r²SCAN run on NiAs-type NiSb, -1% biaxial strain in the (0001) plane finished: strain perpendicular to the (0001) plane = 0.857 %
r²SCAN+D3(BJ) run on TaMo2ReS8 (P2/m), at 1.5 GPa finished: longest S–neighbour distance in the first coordination sphere = 2.438 angstrom, relative volume change = -2.911 %
PBE run on YScO3 (R-3c) finished: formation energy = -3.47 eV/atom
PBE+rVV10L run on B2NP (P3m1) finished: density of electronic states g(E) within roughly 0.2 eV on either side of the Fermi level = 0.143 states/eV per atom
PET-OMAD-S (machine-learned potential) run on NaLiSc2Se4 (P4/mmm) finished: mean atomic volume = 20.4 Å³ per atom
SevenNet-0 (machine-learned potential) run on Y3GaN4 (R-3m) finished: incompressibility = 156 GPa
non-SCC DFTB (tight binding) run on SiO2 (P6222), -1.5% biaxial strain in the (10-10) plane (remark: without LO-TO splitting) finished: highest optical phonon frequency at Γ = 1236 1/cm; vs measured: unstrained SiO2 (rutile (stishovite), P42/mnm): highest zone-centre phonon 967 cm⁻¹ (Raman scattering)
PBE run on HfSiC2 (P63mc) finished: elastic stiffness coefficient c13 = 115.0 GPa, elastic stiffness coefficient c33 = 266.3 GPa, elastic stiffness coefficient c44 = 32.45 GPa
optB88-vdW run on MgZnW2O8 (P2) (remark: doubtful) finished: harmonic average of the effective mass of holes over crystal directions = 2.286 m_e
LAK run on cubic perovskite BaZrO3, -1% uniaxial strain along [111] finished: theoretical bandgap = 3.83 eV; vs measured: unstrained BaZrO3 (cubic perovskite, Pm-3m): band gap 5.3 eV
PBEsol run on epsilon-TaN (P-62m), +2% biaxial strain in the (0001) plane finished: E_strained − E_unstrained = 18.86 meV/atom, average in-plane normal stress (+ tensile, − compressive) = 13.26 GPa
LDA run on Cs2Ag2TiSe4 (P42/mcm) finished: mean atomic volume = 28.2 Å³ per atom
PBEsol run on ScZrVMn (Pmmm), +6.75% shear strain between [100] and [010] (remark: not the ground state) finished: mean nearest-neighbor separation = 2.683 angstrom, minimum distance from Mn to its nearest neighbors = 2.683 angstrom, longest Mn–neighbour distance in the first coordination sphere = 2.861 angstrom
PET-OMAD-S (machine-learned potential) run on Pb6CdZnSe8 (P2/m) finished: lowest optical-branch frequency at the BZ center (negative for an imaginary mode) = 21.33 1/cm
PBE+D3(BJ) run on cubic CsPbF3, -1.5% biaxial strain in the (001) plane finished: mean atomic volume = 22.4 Å³ per atom; vs measured: unstrained CsPbF3 (Pm-3m): volume 22.12 Å³/atom (diffraction)
SevenNet-0 (machine-learned potential) run on CoPdNi2Ge4 (Pm) finished: incompressibility = 134 GPa
PBEsol+D3(BJ) run on B2SbAs (P-4m2) finished: incompressibility = 127 GPa
HSE06 run on MgTiO3 (P4mm), at 10 GPa finished: theoretical bandgap = 4.41 eV; vs measured: MgTiO3 (geikielite, R-3) at ambient pressure: band gap 3.7 eV
EAM (force field) run on Zr2PdNi (P4/mmm) (remark: doubtful: it relaxed to a cell whose proportions differ from the given one's by over 8%) finished: lowest optical-branch frequency at the BZ center (negative for an imaginary mode) = 116.4 1/cm
PBE run on NaLiAl2O4 (Pc), -2% biaxial strain in the (100) plane finished: harmonic average of the effective mass of holes over crystal directions = 3.169 m_e, E_strained − E_unstrained = 4.662 meV/atom, average in-plane normal stress (+ tensile, − compressive) = -3.200 GPa
RPBE run on MnCoNiAl (P4mm) finished: density of electronic states g(E) within roughly 0.2 eV on either side of the Fermi level = 0.458 states/eV per atom, near-E_F spin polarization = 28.32 %, maximum local spin moment = 3.097 μB
LDA run on WMoS2Se2 (P-6m2) (remark: doubtful: it includes the strain energy of another functional's geometry) finished: formation energy = -0.86 eV/atom
r²SCAN run on BaSnO3 (P63/mmc) finished: theoretical E_g^dir = 2.559 eV; vs measured: BaSnO3 (cubic perovskite, Pm-3m): smallest direct gap 3.5 eV (approximate)
PBEsol run on Mg4CdZnAs4 (Pm), -1% biaxial strain in the (100) plane finished: m_e* = 0.21 m_e